## Sc4Sb3Se [Pmm2, No. 25]
r2SCAN+SOC results
density of states N(E) averaged over approximately E_F ± 0.2 eV: 0.401 states/eV per atom

## SrZn2Al2 [I4/mmm, No. 139], with the lattice vectors of LaZn2Al2
HSE06 results
computed electronic band gap: 0.00 eV

## Mg2PtPd [I4/mmm, No. 139]
r²SCAN results
in-plane ρλ product: 14.17 10⁻¹⁶ Ω m²
ρ × λ parallel to the c axis: 9.210 10⁻¹⁶ Ω m²

## In2S [Cmcm], -4.5% biaxial strain in the (001) plane
HSE06 results
remark: without LO-TO splitting
highest Γ-point phonon frequency: 208 cm⁻¹

## Ga2AlN2Sb [Cm]
PBEsol results
Sb-site bond length averaged over the 4 nearest neighbours: 2.793 Å

## MoN [P63/mmc, No. 194]
HSE12s results
computed electronic band gap: 0.00 eV
lab value: MoN (phase not stated): band gap = 0 eV (a metal, no gap)

## post-perovskite MgGeO3 [Cmcm, No. 63], uniaxial [010] strain of +0.75%
HSE06 results
computed direct gap E_g,dir: 4.709 eV
lab value: unstrained MgGeO3 (Pbca): optical gap = 5.68 eV (polycrystal, 295 K, diffuse reflectance)

## HfTaW2C4 [Cmmm]
HSE06 results
volume per atom: 10.9 Å^3/atom

## YRhBC [P4/nmm, No. 129]
vdW-DF-cx results
density of states N(E) averaged over approximately E_F ± 0.2 eV: 0.407 states/eV per atom

## Mg2Cd2Se3S [Pmm2]
r2SCAN0 results
remark: doubtful: it includes the strain energy of another functional's geometry
excess enthalpy over a mechanical mixture of Pmmn MgCdS2 and Pmmn MgCdSe2: 5.947 meV per atom

## VMnZn [I4mm, No. 107]
PBEsol results
remark: without LO-TO splitting
highest Γ-point phonon frequency: 317 cm⁻¹

## MnPd2PtO6 [Cmmm], -0.75% biaxial strain in the (001) plane
HSE06 results
magnetization M: 0.50 Bohr magnetons per atom

## NbSSe [P3m1, No. 156]
r2SCAN+D3(BJ) results
remark: without LO-TO splitting
highest Γ-point phonon frequency: 384 cm⁻¹

## ordered Mg0.25Cd0.5Hg0.25Te [Amm2, No. 38]
r²SCAN results
remark: without LO-TO splitting
highest Γ-point phonon frequency: 250 cm⁻¹

## TaZr2TiN4 [Pmm2, No. 25]
HSE06 results
density of states N(E) averaged over approximately E_F ± 0.2 eV: 0.318 states/eV per atom

## YAlO3 [Pmc21, No. 26]
HISS+SOC results
computed electronic band gap: 6.95 eV

## Ca2Co4B4ON [Cmmm, No. 65], uniaxial [100] strain of +2.4%
PBEsol results
volume per atom: 10.2 Å^3/atom

## KAcTe2 [P63/mmc]
r²SCAN results
lowest zone-center optical phonon frequency (negative if imaginary): 21.44 cm⁻¹
average high-frequency dielectric constant: 5.140
polarization-averaged long-wavelength refractive index: 2.267
refractive index difference n_e − n_o: -0.247

## SbSeCl [C2/m], +3% biaxial strain in the (100) plane
HSE06+D3 results
lowest zone-center optical phonon frequency (negative if imaginary): -72.83 cm⁻¹

## ZnHOF [R3m, No. 160], space group Cm before optimization
HSE06 results
computed electronic band gap: 5.15 eV
lab value: ZnHOF (Pna21): optical gap = 3.25 eV (298 K, indirect transition assumed in Tauc analysis, UV-Vis Tauc plot)

## KGdPo2 [P63/mmc, No. 194]
r²SCAN results
magnetization M: 1.75 Bohr magnetons per atom

## RuZn3 [Pmmm, No. 47]
PBEsol results
density of states N(E) averaged over approximately E_F ± 0.2 eV: 0.708 states/eV per atom
⟨v_F⟩: 3.990 10⁵ m/s
G_Hill: 27.68 GPa
VRH Young's modulus: 78.07 GPa
unscreened plasma energy averaged over polarisation directions: 5.660 eV
direction-averaged ρλ: 8.406 10⁻¹⁶ Ω m²

## Lu3ScC2Cl4 [Pm, No. 6]
MS-PBEl results
remark: doubtful
m_e*: 0.51 m₀

## YBiO2I2 [P4mm, No. 99]
r2SCAN+rVV10 results
volume per atom: 24.1 Å^3/atom